Simulation summary

Calculations on a neutral Zr vacancy in HfZrO4 (space group Pc) (24-atom cell) with vdW-DF-C09 yield a total magnetization of the cell of 4 μ_B and a max. atomic spin moment m$_s$ of 0.903 μ_B.

With r2SCAN, we obtain for ScInNb$_2$S$_4$Se$_4$ (space group Cm) (remark: doubtful: it includes the strain energy of another functional's geometry) a ΔE$_{mix}$ vs. Pm InNbS$_2$Se$_2$ and Pm ScNbS$_2$Se$_2$ of 6.739 meV/atom.

Experiment gives In2Te5 (C2/c) a volume of 35.19 Å³/atom (diffraction). Calculations on In$_2$Te$_5$ (space group Cmc2$_1$) with PET-MAD-S 1.6+D3(BJ) (machine-learned potential) yield a volume of 34.6 A^3/atom.

With LDA, we obtain for a free-standing 2D crystal of Mo$_2$Te$_3$S (space group Cm) (number of layers: 3) (remark: doubtful) an electron affinity of 3.97 eV.

Calculations on a free-standing 2D crystal of InPN$_2$ (space group P3m1) (number of layers: 2) with PBE+D3(BJ) (remark: doubtful) yield a cleavage energy E$_{cl}$ of 0.38 J m⁻².

Calculations on a substitutional Mn impurity at the Hg site (next to 3 S and 1 Te) in Hg$_3$S$_2$Te (space group P3m1) (1 of 12 replaced) with r2SCAN (remark: doubtful: the moment doesn't fit the electron count, so bands are partly filled on this k-mesh) yield a computed energy separation between the highest filled and lowest empty states of 0.000 eV.

In the lab, Ba2ZrTiO6 (alloy, Pm-3m) shows a band gap of 3.3 eV (diffuse reflectance). With PBE, we obtain for Ba$_2$ZrTiO$_6$ (space group P4/mmm) a computed band gap of 2.23 eV.

Calculations on a (110) slab of NiCu$_3$ (space group Pmmm) (6.2 Å thin film) with r2SCAN (remark: doubtful) yield an electronic density of states near the Fermi level (within about 0.2 eV) of 0.463 states/eV per atom.

In experiments on undoped SiO2 (phase not stated), the band gap is 9.0 eV (indirect). Calculations on the neutral O vacancy (site 3 of 5) in SiO$_2$ (space group C2) (cell size N$_{atoms}$ = 24) with LDA yield a computed widest gap in the density of states around E$_F$ of 4.742 eV and a computed energy separation between the highest filled and lowest empty states of 4.742 eV.

With PW91, we obtain for the (10-10) surface of w-BN (space group P63mc) (4.4 Å film) an ionization potential (IP) of 5.86 eV.

With PBE, we obtain for InGaAsSb (space group R3m) an electronic density of states near the Fermi level (within about 0.2 eV) of 0.117 states/eV per atom.

Calculations on a substitutional C impurity at the N site (site 2 of 4) in Si$_2$GeN$_4$ (space group P2$_1$/m) (1 of 16 replaced) with LDA yield a computed widest gap in the density of states around E$_F$ of 2.543 eV and a computed energy separation between the highest filled and lowest empty states of 0.189 eV.

Calculations on the neutral Ni vacancy in NiN$_2$O$_6$ (space group Pa$\bar{3}$) (cell size N$_{atoms}$ = 36) with PBE yield a mean outward relaxation of the nearest neighbours around the defect of 0.158 Å and a displacement d$_{max}$ of the most displaced host atom of 0.191 Å.

With LDA, we obtain for a substitutional P impurity at the B site (site 4 of 4) in MoCrB$_4$ (space group R$\bar{3}$m) (12.5% P doping) an electronic density of states near the Fermi level (within about 0.4 eV) of 0.473 states/eV per atom.

Experimentally, TiO2 (P42/mnm) has an ionisation energy of 7.57 eV (single crystal, (001) face, UPS work function plus XPS valence-band edge). With LDA, we obtain for a (001) slab of columbite TiO$_2$ (4.9 Å thin film) an ionization potential (IP) of 7.25 eV.

With CHGNet 0.3.0 (machine-learned potential), we obtain for a (100) slab of TiVO$_4$ (space group I$\bar{4}$m2) (7.5 Å thin film) a surface energy per unit area of 0.38 J m⁻².

With r2SCAN, we obtain for a (110) slab of HInO$_2$ (space group Pmn2$_1$) (13.6 Å thin film) an electron affinity of 4.61 eV.

Calculations on a substitutional Au impurity at the Zn site (3-fold site) in Zn$_2$SnGeO$_6$ (space group R3) (1 of 8 replaced) with LDA yield a total magnetization of the cell of 1 μ_B and a max. atomic spin moment m$_s$ of 0.491 μ_B.

With r2SCAN, we obtain for a (100) slab of TiWO$_4$ (space group I$\bar{4}$m2) (3.9 Å thin film) an E$_{vac}$ − E$_F$ of 3.98 eV.

With PET-OMat-S (machine-learned potential), we obtain for Hf$_2$ZrC$_2$N (space group C2/m) a polycrystalline shear wave velocity of 3.976 km s⁻¹ and a Debye temperature from elastic wave velocities of 564.9 K.

With PBEsol, we obtain for a (100) slab of Ti$_2$Ni$_2$In (space group P4$_2$/mnm) (13.7 Å thin film) a computed band gap of 0.00 eV.

Calculations on K2TlLi3I3Br3 (space group Cm) with PBEsol (remark: doubtful: the cell and its end members may not have kept one structure) yield a ΔE$_{mix}$ vs. R3m TlLiIBr and R3m KLiIBr of -1.056 meV/atom.

Calculations on a substitutional Ir impurity at the Rh site in Li$_4$RhH$_4$ (space group I4/m) (1 of 4 replaced) with PET-OMat-S (machine-learned potential) yield an energy of substitution of -0.04 eV.

With rev-vdW-DF2, we obtain for a free-standing 2D crystal of TiCrTe$_4$ (space group C2/m) (number of layers: 2) an electronic density of states near the Fermi level (within about 0.2 eV) of 0.411 states/eV per atom and a max. atomic spin moment m$_s$ of 2.645 μ_B.